- GaB2Al3N6 (P31m): PBEsol volume 8.9 Å³ per atom
- MoCo2B4 (Immm): PBEsol volume 8.1 Å³ per atom; vs measured: volume = 8.34 Å³/atom (diffraction)
- Sb4S3Te3 (Cm): PBE+D3(BJ) volume 27.6 Å³ per atom
- Zr2N (P42/mnm): PBEsol volume 15.7 Å³ per atom
- Na2PdI2Br4 (I4/mmm): PBEsol volume 30.6 Å³ per atom
- YTiSi (P4/nmm): PBE volume 20.6 Å³ per atom
- Ca2WSeO8 (I-4): PET-OMAD-S (machine-learned potential) volume 12.5 Å³ per atom
- Sb2Se2Te (R-3m): PBE+D3 volume 28.7 Å³ per atom; vs measured: Sb2Se2Te (R3m): volume = 28.79 Å³/atom (diffraction)